DFT results

We ran PBEsol on Sr3Hf2TiO9 (P-3m1) (remark: doubtful) and found that its hole mass (harmonic mean over directions) is 1.185 m_e. We ran LDA on a sheet of ZrTiSeS3O2 (+2% biaxial strain in its plane) and found that its hole mass (harmonic mean over directions) is 0.333 m_e. We ran LAK on Hf3O8Sn (Immm) and found that its hole mass (harmonic mean over directions) is 1.832 m_e. We ran LDA on orthorhombic CaHfO3 (Pnma) (+1.5% (100) biaxial strain) and found that its hole mass (harmonic mean over directions) is 0.799 m_e, its energy relative to the unstrained cell is 5.167 meV/atom and its mean in-plane stress, positive in tension is 4.718 GPa. We ran PBEsol on Ga3InP4 (Cm) and found that its hole mass (harmonic mean over directions) is 0.192 m_e. When unstrained Br3CsPb (Pnma) is measured, the hole mass is 0.26 m_e (angle-resolved photoelectron spectroscopy). We ran PBEsol on cubic Br3CsPb (+1.6% [111] uniaxial strain, lateral dimensions fixed) and found that its hole mass (harmonic mean over directions) is 0.141 m_e, its energy relative to the unstrained cell is 0.854 meV/atom and its uniaxial stress, positive in tension is 0.401 GPa. We ran LDA on HfO8Zr3 (I-42m) (remark: doubtful) and found that its hole mass (harmonic mean over directions) is 1.625 m_e. We ran PBEsol on O7ScSi2Y (C2/m) (ordered, space group C2, 67% unlike pairs) (remark: doubtful) and found that its hole mass (harmonic mean over directions) is 2.801 m_e. When ScBi2AlO6 (R3) (+3% biaxial strain in the (0001) plane, other dimensions held) is calculated with AM05, the hole mass (harmonic mean over directions) is 3.284 m_e. We ran PBE on TaNbO5 (Pm) (remark: doubtful) and found that its hole mass (harmonic mean over directions) is 2.255 m_e. When Ag2Cs3KSb2 (Pm) is calculated with RPBE (remark: doubtful), the hole mass (harmonic mean over directions) is 1.963 m_e. We ran PBEsol on Al2CS (P3m1) (-0.8% biaxial strain in the (11-20) plane) and found that its hole mass (harmonic mean over directions) is 0.533 m_e, its energy relative to the unstrained cell is 1.494 meV/atom and its mean in-plane stress, positive in tension is -1.689 GPa. When Li6O8SiW (P-42m) is calculated with r2SCAN, the hole mass (harmonic mean over directions) is 4.257 m_e. We ran PBEsol on a sheet of MoO6W (+2% in-plane uniaxial strain perpendicular to the shortest lattice vector, other dimensions fixed) and found that its hole mass (harmonic mean over directions) is 1.262 m_e. In the lab, OZn (wurtzite, P63mc) shows a hole mass of 0.59 m_e (single value). We ran r2SCAN on OZn (P63mc) and found that its hole mass (harmonic mean over directions) is 0.535 m_e. We ran PBEsol on Ag3I4Na (P-43m) ((001) in-plane biaxial strain of +1.5%, no out-of-plane cell relaxation) and found that its hole mass (harmonic mean over directions) is 0.543 m_e, its energy relative to the unstrained cell is 2.295 meV/atom and its mean in-plane stress, positive in tension is 0.733 GPa. When GeLi8O8Si (Amm2) (+1.6% [010] uniaxial strain, lateral dimensions fixed) is calculated with PBEsol, the hole mass (harmonic mean over directions) is 2.688 m_e, the energy relative to the unstrained cell is 0.943 meV/atom and the uniaxial stress, positive in tension is 2.637 GPa. We ran PBE on BiNbO6Sr2 (Pmm2) (remark: doubtful) and found that its hole mass (harmonic mean over directions) is 1.131 m_e. We ran r2SCAN on Na6Cl5Br (Cmmm) (-1.5% biaxial strain in the (010) plane) and found that its hole mass (harmonic mean over directions) is 1.387 m_e. When Al2AsP (R3m) (at p = 8 GPa) is calculated with LDA, the hole mass (harmonic mean over directions) is 0.298 m_e. We ran PBE on CsAu (Pm-3m) (-1.5% uniaxial strain along [111]) and found that its hole mass (harmonic mean over directions) is 0.216 m_e, its energy relative to the unstrained cell is 0.657 meV/atom and its uniaxial stress, positive in tension is -0.265 GPa. When Si3GeN4SeO (P1) is calculated with PBE (remark: doubtful), the hole mass (harmonic mean over directions) is 3.156 m_e. When Pb3VPO8 (R3m) is calculated with rev-vdW-DF2, the hole mass (harmonic mean over directions) is 1.814 m_e. We ran rVV10 on h-BN (P63/mmc) (-2% biaxial strain in the (0001) plane) (remark: doubtful) and found that its hole mass (harmonic mean over directions) is 0.935 m_e.